Calculated properties

## rhombohedral CsClF6 in R-3m
HISS results
bulk modulus K: 9 GPa

## rhombohedral MgCd2WO6 in R3, under +4.5% shear between [0001] and [11-20]
PBEsol results
E_strained − E_unstrained: 4.803 meV atom⁻¹
τ: 2.948 GPa

## rhombohedral In5NP4 in R3m
PET-OMAD-S+D3(BJ) (machine-learned potential) results
remark: without LO-TO splitting
highest optical phonon frequency at Γ: 514 cm-1

## orthorhombic Cd5MgS4Te2 in Pmm2
PET-OMAD-S (machine-learned potential) results
θD from elastic constants: 195.8 K

## TiClBr3 in Cc
HSE06+D3(BJ) results
computed min. direct gap: 2.840 eV

## rhombohedral zirconium(IV) nitride in R-3m
PBEsol results
atomic volume: 12.0 Å3/atom
experimental value: Zr3N4 (I-43d): volume 10.94 Å³/atom (diffraction)

## Zn5SeTe4 in I-4
PET-OMAD-S (machine-learned potential) results
remark: without LO-TO splitting
highest optical phonon frequency at Γ: 203 cm-1

## monoclinic Ta3VC2 in Pm, lattice parameters set to Ta3NbC2 values
SCAN results
N(E) within ~0.2 eV of EF: 0.319 states/eV per atom

## ZnHgS2 in Pmn21, +0.75% biaxial strain in the (001) plane
HSE06 results
a-axis length: 4.042 Å
b lattice parameter: 7.066 Å
cell parameter along the c axis: 6.729 Å
theoretical density: 5.705 g cm⁻³
average nearest-neighbor distance: 2.411 Å
d_min(Zn–first shell): 2.380 Å

## HfTiTe4 in P2/m, at 6 GPa
HSE06+D3(BJ) results
computed band gap Eg: 0.00 eV

## monoclinic Pt2TeSSe2 in C2/m
LDA results
remark: doubtful: it includes the strain energy of another functional's geometry
enthalpy of formation: -0.40 eV per atom

## NiPd2O4 in Cmmm
optB86b-vdW+SOC results
remark: doubtful: it includes the strain energy of another functional's geometry
excess enthalpy over a mechanical mixture of Cmmm Ni3O4 and Cmmm Pd3O4: -30.74 meV atom⁻¹